DFT results

## MgSnO3 (Cmcm)
DFT-LDA results
volume: 10.6 Å³ per atom

## ScInZn2Rh2O8 (C2/m)
HSE06 hybrid DFT results
volume: 11.5 Å³ per atom

## tin carbide (P42/mnm, No. 136), +1% uniaxial strain along [001]
MACE-MPA-0 (machine-learned potential) results
volume: 17.2 Å³ per atom

## Mo-Rh-Pt compound Mo2RhPt (Pmmm, No. 47)
BEEF-vdW results
volume: 15.2 Å³ per atom

## thortveitite (scandium disilicate), +1% uniaxial strain along [001]
rigid-ion Morse (force field) results
volume: 11.7 Å³ per atom
experiment: unstrained Sc2Si2O7 (C2/m): volume = 11.47 Å³/atom (diffraction)

## FH4Li5 (R-3m, No. 166)
r2SCAN meta-GGA results
volume: 8.0 Å³ per atom

## body-centered cubic molybdenum
PET-MAD-S 1.6 (machine-learned potential) results
volume: 15.8 Å³ per atom
experiment: volume = 15.57 Å³/atom (diffraction)

## SrCdBiF (strontium cadmium bismuth fluoride) (P4/nmm, No. 129), +1% uniaxial strain along [110]
r2SCAN+D3(BJ)-ATM results
volume: 24.3 Å³ per atom

## HfOS2Zn (Cc, No. 9)
DFT (PBEsol) results
volume: 17.1 Å³ per atom

## KLi2Sb (potassium lithium antimonide) (Amm2, No. 38)
CAM-B3LYP results
volume: 29.6 Å³ per atom

## CsRb3K2As2 (cesium rubidium potassium arsenide) (P3m1, No. 156), at 3 GPa
BEEF-vdW results
volume: 37.3 Å³ per atom

## FeN4 (P-1), -3% biaxial strain in the (001) plane
mBEEF results
volume: 7.2 Å³ per atom

## La-Au-Zn compound LaAu2Zn2 (I4/mmm, No. 139)
r2SCAN+SOC results
volume: 20.7 Å³ per atom

## ScGaN2 (P2/m), -2.4% biaxial strain in the (100) plane
HSE06 hybrid DFT results
volume: 10.0 Å³ per atom

## AlScIn2N4 (aluminum scandium indium nitride) (I4/mmm, No. 139), at 8 GPa
DFT (PBEsol) results
volume: 10.9 Å³ per atom

## Ag2C4KN4Na (P2/m, No. 10), at 8 GPa
PET-OMat-S (machine-learned potential) results
volume: 14.7 Å³ per atom

## Ba-Sr-La-Ca compound Ba2SrLa3Ca6 (I4mm, No. 107)
optB88-vdW results
remark: doubtful: it relaxed to a cell whose proportions differ from the given one's by over 8%
volume: 41.3 Å³ per atom

## AtBrHf2N2 (C2/c, No. 15)
vdW-DF2 results
volume: 25.6 Å³ per atom

## LuNiF6 (lutetium nickel fluoride) (R-3, No. 148)
PET-OMat-S (machine-learned potential) results
volume: 15.0 Å³ per atom

## Mo2P3 (molybdenum phosphide) (P-6m2, No. 187)
DFT-LDA results
volume: 15.0 Å³ per atom

## lanthanum yttrium oxide (P-3m1, No. 164), at 2.5 GPa
PET-OMat-S (machine-learned potential) results
volume: 14.9 Å³ per atom

## Cd-Au-Al compound CdAu5Al (P4/mmm, No. 123)
r2SCAN+SOC results
volume: 18.0 Å³ per atom

## Ba-Mg-Al compound Ba4MgAl (P4/mmm, No. 123)
r2SCAN meta-GGA results
volume: 47.9 Å³ per atom

## Sc-Au-In compound Sc4Au3In (R-3m, No. 166), at 4.5 GPa
r2SCAN+SOC results
volume: 19.2 Å³ per atom

## Pd-Cu-Sn compound Pd2CuSn (I4/mmm, No. 139), -3% biaxial strain in the (010) plane
r2SCAN+SOC results
volume: 15.2 Å³ per atom

## Fe-Pt-Pd compound Fe2PtPd (Cmmm, No. 65)
DFT (PBEsol) results
volume: 13.3 Å³ per atom

## Cd3SeTe2 (C2/c, No. 15)
r2SCAN meta-GGA results
volume: 26.7 Å³ per atom

## ordered Mg0.75Hg0.25Te (P-43m, No. 215), at 8 GPa
PET-OMat-S (machine-learned potential) results
volume: 29.8 Å³ per atom

## ordered Sn0.25Si0.375Ge0.375 (Pm, No. 6)
DFT (PBEsol) results
volume: 24.5 Å³ per atom

## KRhTe2 (potassium rhodium telluride) (P-3m1, No. 164)
revM06 results
volume: 27.8 Å³ per atom

## rubidium dichloroiodide (P63/mmc, No. 194)
GAM results
volume: 46.5 Å³ per atom

## Zr3In2Si (zirconium indium silicide) (P4/mmm, No. 123)
r2SCAN+SOC results
volume: 20.5 Å³ per atom